hexagonal KGaGeO4 in P6_3, hexagonal, constrained to the KGaSiO4 lattice by r2SCAN => calculated E_g 3.99 eV
tetragonal HfZr3S8 in I-42m, tetragonal by PBEsol => calculated E_g 0.82 eV
hexagonal Co3Zn2O8 in P6_3mc, hexagonal, (0001)-plane biaxial strain: +0.5% by PBEsol (remark: doubtful: the gap is so narrow that the bands may be crossed or inverted) => calculated E_g 0.09 eV
orthorhombic PtCuSn2 in Pnnm, orthorhombic, (001)-plane biaxial strain: +3% by optB86b-vdW => calculated E_g 0.00 eV
orthorhombic Mg3CdS3Se in Amm2, orthorhombic by HSE06 => calculated E_g 2.89 eV
orthorhombic Ga6PNAs4 in Pmm2, orthorhombic by PBEsol => calculated E_g 0.00 eV
CdZn2Ga2O6 in R3m by HSE03 => calculated E_g 1.55 eV
cubic calcium fluoride (CaF2) in Fm-3m, cubic, (001)-plane biaxial strain: +2% by GW (G0W0 from PBE) => calculated E_g 10.28 eV [experiment: unstrained CaF2 (Fm-3m): band gap = 12.0 eV (approximate value)]
monoclinic SnSi3CGe3 in Cm, monoclinic, (100)-plane biaxial strain: +0.5% by PBEsol => calculated E_g 0.00 eV
monoclinic TiSnS4 in Pc, monoclinic by HSE06 (remark: doubtful: the k-points may have missed a band edge, or a crossing of bands) => calculated E_g 0.55 eV
rhombohedral Al2PAs in R3m, rhombohedral by PBE0 => calculated E_g 2.79 eV
monoclinic HfZrTi2Si4 in Pm, monoclinic, (001)-plane biaxial strain: +3.6% by RPBE => calculated E_g 0.00 eV
monoclinic ZrTi3O8 in Cm, monoclinic, (100)-plane biaxial strain: +0.8% by HSEsol => calculated E_g 4.30 eV
Ta3WSi2 in C2, +2.4% shear strain between [001] and [010] by LDA => calculated E_g 0.00 eV
monoclinic TiMoTe4 in P2_1/m, monoclinic, (001)-plane biaxial strain: -1.5% by SCAN => calculated E_g 0.00 eV
trigonal WMoS3Se in P3m1, trigonal, +2.4% (0001) biaxial strain, out-of-plane dimension fixed by GW (G0W0 from PBE) => calculated E_g 1.03 eV
tetragonal Mg3Ag13 in P4mm, tetragonal, (001)-plane biaxial strain: -3% by revPBE+D3(BJ) => calculated E_g 0.00 eV
InGaPSb in P3m1, +1.6% biaxial strain in the (0001) plane, other dimensions held by PBE => calculated E_g 0.00 eV
rhombohedral Bi2MnFeO6 in R3, rhombohedral, (0001)-plane biaxial strain: +3% by PBEsol => calculated E_g 0.00 eV
orthorhombic B2NSb in Cmm2, orthorhombic by LDA => calculated E_g 0.00 eV
rhombohedral AlBAs2 in R3m, rhombohedral, constrained to the GaBAs2 lattice by r2SCAN+D4 => calculated E_g 0.85 eV
wurtzite aluminum antimonide in P6_3mc, hexagonal by r2SCAN => calculated E_g 1.41 eV [experiment: AlSb (F-43m): band gap = 1.6 eV]
tetragonal lithium arsenide (Li3As) in I4/mmm, tetragonal, constrained to the Li3Sb lattice by GW (G0W0 from PBEsol) => calculated E_g 1.58 eV
tetragonal SrNbO3 in P4/mbm, tetragonal by PBEsol => calculated E_g 0.00 eV
hexagonal KCdCO3F in P-6m2, hexagonal by GW (G0W0 from PBE) => calculated E_g 3.86 eV [experiment: optical gap = 5.11 eV (powder, diffuse reflectance)]
In2Ga2Se3Te in P3m1 by HSE06 => calculated E_g 0.60 eV
orthorhombic Na2YS2F in Cmmm, orthorhombic by HSE06@PBE => calculated E_g 2.42 eV
rhombohedral Li2TaNbO6 in R3, rhombohedral by LDA (VWN) => calculated E_g 3.45 eV
orthorhombic Ta6NbC7 in Immm, orthorhombic, (001)-plane biaxial strain: +0.5% by r2SCAN => calculated E_g 0.00 eV
rhombohedral ScInSe2Te in R3m, rhombohedral by PBE => calculated E_g 0.27 eV
orthorhombic Ti2CN in Pmmn, orthorhombic by r2SCAN => calculated E_g 0.00 eV
tetragonal indium monoselenide (InSe) in I4/mcm, tetragonal, uniaxial [001] strain of -1% by r2SCAN => calculated E_g 0.19 eV [experiment: unstrained InSe (phase not stated): band gap = 1.3 eV (298 K, direct, bulk)]